DFT results

Formula  Symmetry  Functional  Remark  Highest phonon wavenumber at q = 0 (without LO–TO splitting) [cm-1]  measured
IrRh₅Ni₃  #157  PET-OMat-S (machine-learned potential)  without LO-TO splitting  253  -
ZnS  #156  PET-MAD-S 1.6 (machine-learned potential)  without LO-TO splitting  344  ZnS (F-43m): highest zone-centre phonon = 278 cm⁻¹ (at 16 K, by Raman scattering)